Computed values

In experiments on PtSe2 (P-3m1), the volume is 20.18 Å³/atom (diffraction). With optB88-vdW, we obtain for 1T-PtSe<sub>2</sub> (remark: doubtful: it relaxed to a cell whose proportions differ from the given one's by over 8%) a mean atomic volume of 22.1 Å³/atom.

With DFT (LDA), we obtain for cubic antiperovskite Sr<sub>3</sub>SnO a mean atomic volume of 25.5 Å³/atom.

With PET-OMat-S (machine-learned potential), we obtain for B27 TiSi (at 4 GPa) a mean atomic volume of 14.6 Å³/atom.

Calculations on Sn3GeSi2N8 in Pm (+0.75% biaxial strain in the (100) plane) with DFT-PBEsol yield a mean atomic volume of 13.5 Å³/atom.

With PET-OMat-S (machine-learned potential), we obtain for L11 PtPd in R-3m, rhombohedral a mean atomic volume of 15.4 Å³/atom.

With DFT (LDA), we obtain for TiNbSi<sub>2</sub> in Pmmm, orthorhombic a mean atomic volume of 14.6 Å³/atom.

With r2SCAN+D3(BJ), we obtain for Li<sub>2</sub>NaAs in Fm-3m, cubic a mean atomic volume of 15.9 Å³/atom.

Calculations on BaPbSn<sub>2</sub>O<sub>6</sub> in Amm2, orthorhombic (+1.6% biaxial strain in the (001) plane) with vdW-DF-C09 yield a mean atomic volume of 14.6 Å³/atom.

Calculations on CaPbSn2O6 in Amm2 with DFT-PBEsol yield a mean atomic volume of 13.2 Å³/atom.

With PET-MAD-S 1.6 (machine-learned potential), we obtain for Hf3TiO8 in Pmm2 a mean atomic volume of 10.9 Å³/atom.

In the lab, HGaO2 (Pnma) at ambient pressure shows a volume of 8.21 Å³/atom (303 K, diffraction). With PET-OMAD-S (machine-learned potential), we obtain for β-HGaO<sub>2</sub> (at 10 GPa) a mean atomic volume of 7.4 Å³/atom.

In experiments on unstrained SiO2 (P3221), the volume is 13.03 Å³/atom (diffraction). With non-SCC DFTB (tight binding), we obtain for low quartz (SiO<sub>2</sub>) (-1.2% biaxial strain in the (0001) plane) a mean atomic volume of 12.0 Å³/atom.